Simulation summary

1. ordered Si0.5Ge0.5 (space group No. 187): r2SCAN elastic stiffness coefficient c33 203.9 GPa, elastic stiffness coefficient c44 49.50 GPa, Poisson's ratio from the Hill-averaged bulk and shear moduli 0.202, hardness (Vickers, empirical estimate) 9.474 GPa, polycrystalline longitudinal sound velocity 6.548 km s⁻¹, v_t (polycrystal) 4.001 km s⁻¹
2. PbGeSTe (space group No. 160): PET-OMat-S (machine-learned potential) bulk modulus 30 GPa
3. ordered In0.125Ga0.5Al0.375Sb (space group No. 160), at 1 GPa: PBE+D4 (remark: doubtful: the gap is so narrow that the bands may be crossed or inverted) calculated energy gap 0.12 eV
4. Sr3ZrTi2O9 (space group Cmmm): rigid-ion Morse (force field) lowest q = 0 optical phonon frequency ν_opt (minus sign if imaginary) 96.50 cm^-1
5. bcc Na: MACE-MPA-0 (machine-learned potential) cell volume per atom 36.6 Å³ per atom [observed: volume = 37.71 Å³/atom (5 K, diffraction)]
6. alpha-LiFeO2-type InLiO2: PBEsol lowest q = 0 optical phonon frequency ν_opt (minus sign if imaginary) 126.7 cm^-1, orientationally averaged electronic relative permittivity ε_r,∞ 4.411, long-wavelength index of refraction (isotropic average) 2.100, Δn (n_e − n_o) -0.011
7. Ti4HfCN4 (space group R3m): PBE average DOS within approximately ±0.2 eV of the Fermi level 0.387 states/eV per atom
8. TaTi (space group No. 65), -1.2% strain applied along the [100] axis: PBEsol average DOS within approximately ±0.2 eV of the Fermi level 1.790 states/eV per atom, mean Fermi velocity ⟨v_F⟩ 3.495 10⁵ m/s
9. Au2MgP (space group No. 63): AM05 (remark: doubtful: it includes the strain energy of another functional's geometry) enthalpy of formation -0.18 eV per atom
10. Al4Pt2W3 (space group No. 21): PBE calculated energy gap 0.00 eV
11. BiSbSe2Te (space group No. 160), (0001)-plane biaxial strain: -1.2%: PBE+D3(BJ) cell volume per atom 28.6 Å³ per atom
12. HgNiLaSi (space group No. 65), (001)-plane biaxial strain: -1%: PBE a-axis length 4.195 Å, unit-cell edge length b 17.66 Å, cell parameter along the c axis 4.457 Å, ρ 8.576 g cm⁻³, average distance from each atom to its closest neighbor 2.583 Å, shortest bond length from Si to its first coordination sphere 2.219 Å
13. bcc Fe (space group Im-3m), at 8 GPa: PBE average DOS within approximately ±0.2 eV of the Fermi level 0.928 states/eV per atom, mean Fermi velocity ⟨v_F⟩ 4.050 10⁵ m/s, spin polarisation in the vicinity of the Fermi level 47.87 %, largest atomic spin magnetic moment 2.241 μ_B, intraband plasma frequency ω_p (isotropic average) 6.797 eV, direction-averaged resistivity scaling figure of merit (ρ_0λ) 5.351 10⁻¹⁶ Ω m² [observed: Fe (Im-3m) at ambient pressure: plasma energy = 3.94 eV (from infrared Drude fit, optical); Fe (bcc, Im-3m) at ambient pressure: ordered moment = 2.2 μB (for Fe, 0 K, neutron diffraction)]
14. beta-Si3N4 (space group No. 176): PBE+D3 harmonic average of the effective mass of holes over crystal directions 1.022 mₑ
15. AlNi2As (space group No. 31): r2SCAN average DOS within approximately ±0.2 eV of the Fermi level 0.294 states/eV per atom
16. SnMgAs2 (space group No. 156): SevenNet-l3i5 (machine-learned potential) enthalpy of formation -0.28 eV per atom
17. YZrNO2 (space group Pmma): r2SCAN ρ 5.385 g cm⁻³, average distance from each atom to its closest neighbor 2.098 Å, a-axis length 5.973 Å, unit-cell edge length b 3.874 Å, cell parameter along the c axis 6.027 Å, mean first-shell distance ⟨R⟩ for the Y site 2.179 Å
18. half-Heusler BiPtLu (space group No. 216): PBEsol average DOS within approximately ±0.2 eV of the Fermi level 0.065 states/eV per atom
19. Al2B2N3Sb (space group No. 38), at 2 GPa: PET-OMAD-S (machine-learned potential) cell volume per atom 13.8 Å³ per atom
20. CuRh3WTa (space group No. 160): r2SCAN average DOS within approximately ±0.2 eV of the Fermi level 1.012 states/eV per atom
21. PtNbS2Se2 (space group No. 187): r2SCAN+D3(BJ) cell volume per atom 20.0 Å³ per atom
22. 4H-SiC (space group No. 186), +0.8% strain applied along the [1-100] axis: PBEsol average lateral strain -0.119 %
23. Zn3S2Se (space group P3m1), at 1.5 GPa: PBEsol dilatation ΔV/V -1.919 %
24. ordered Ga0.5Al0.5N (space group No. 156): PBEsol cell volume per atom 10.9 Å³ per atom
25. GaB3N2Sb2 (space group No. 25): WC calculated energy gap 0.00 eV
26. SiS2 (space group No. 14): PBE+D3 (remark: doubtful: it includes the strain energy of another functional's geometry) enthalpy of formation -0.74 eV per atom [observed: SiS2 (Ibam): formation enthalpy = -250.6 kJ/mol, or -0.8658 eV/atom (298 K)]
27. FeVF6 (space group No. 132): PBE+U a-axis length 4.696 Å, cell parameter along the c axis 8.080 Å
28. RuCoSi2 (space group P21): PBEsol enthalpy of formation -0.65 eV per atom
29. Pb2Ge2C (space group No. 8): PET-OMAD-S (machine-learned potential) (remark: without LO-TO splitting) ω_max(Γ) 599 cm^-1
30. CoMo2 (space group No. 225): PBEsol cell volume per atom 15.2 Å³ per atom
31. RuLaSr2O6 (space group No. 148), (11-20)-plane biaxial strain: -1.5%: vdW-DF largest atomic spin magnetic moment 1.931 μ_B
32. CdI2 (space group R-3m): LDA calculated minimum vertical band gap 1.887 eV [observed: CdI2 (P63mc): smallest direct gap = 3.8 eV (at an unstated temperature, by optical reflectivity, on a single crystal)]